Task: estimate the vdW-DF-C09 result for the (110) facet of In3NP2 (space group Cmc2_1, No. 36) (7.7-Å-thick slab).
Answer: computed minimum direct energy gap 1.121 eV

In the lab, CdI2 (P63mc) shows a smallest direct gap of 3.8 eV (at an unstated temperature, by optical reflectivity, on a single crystal).
Q: What does TASK give for a sheet of CdI2 (space group P-3m1) (2 layers)?
A: The computed minimum direct energy gap is 3.741 eV.

In experiments on bulk PbSe0.5Te0.5 (alloy, Fm-3m), the band gap is 0.3 eV (300 K, optical gap).
Q: What does GW (G0W0 from r2SCAN) give for the (100) facet of ordered PbSe0.5Te0.5 (space group Pmn2_1, No. 31) (9.1-Å-thick slab)?
A: The computed minimum direct energy gap is 1.740 eV.

Task: estimate the HISS result for a sheet of Sn2HfF8 (space group C2/m) (2 layers).
Answer: computed minimum direct energy gap 6.062 eV

Q: What does HSE06 hybrid DFT give for the (10-10) facet of BaPdO3 (space group P6_3mc, No. 186) (4.9-Å-thick slab)?
A: The computed minimum direct energy gap is 3.496 eV.

Q: What does rVV10 give for a two-dimensional crystal of cadmium(II) bromide (CdBr2) (space group R-3m, No. 166) (3-layer slab)?
A: The computed minimum direct energy gap is 2.594 eV.

Q: What does HSE06 hybrid DFT give for a (001)-oriented film of ordered Mg0.2Cd0.8O (~9 Å thick, outermost Cd replaced by Zn)?
A: The computed minimum direct energy gap is 2.185 eV.

Q: What does DFT (PBEsol) give for RhNbO4 (space group P2/c, No. 13)?
A: The computed minimum direct energy gap is 0.477 eV.

Q: What does HSE06 hybrid DFT give for the (010) surface of Ag2SiSe3 (space group P21/c) (3.4 Å film)?
A: The computed minimum direct energy gap is 2.776 eV.

Task: estimate the N12-SX result for a (100)-oriented film of PtSiS (~9 Å thick, outermost S replaced by Te).
Answer: computed minimum direct energy gap 0.631 eV

Q: What does HSEsol+SOC give for the (001) facet of LaBrI2 (space group P2_1/m, No. 11) (7.5-Å-thick slab)?
A: The computed minimum direct energy gap is 3.603 eV.

Q: What does HISS give for the (110) facet of LaTl5S4 (space group C2/m, No. 12) (8.1-Å-thick slab)?
A: The computed minimum direct energy gap is 2.201 eV.

Q: What does HSE06 hybrid DFT give for the (010) facet of ordered Hg0.5Zn0.5S (space group Pna2_1, No. 33) (15.9-Å-thick slab)?
A: The computed minimum direct energy gap is 2.142 eV.

Task: estimate the DFT-LDA result for ordered Cs0.2Rb0.8F (space group C2/m, No. 12).
Answer: computed minimum direct energy gap 5.232 eV

Q: What does DFT (PBEsol) give for Fr2NaAlCl6 (space group Fm-3m)?
A: The computed minimum direct energy gap is 4.013 eV.

Q: What does HSE06 hybrid DFT give for the (100) facet of α-yttrium sulfide fluoride (3.7-Å-thick slab)?
A: The computed minimum direct energy gap is 4.484 eV.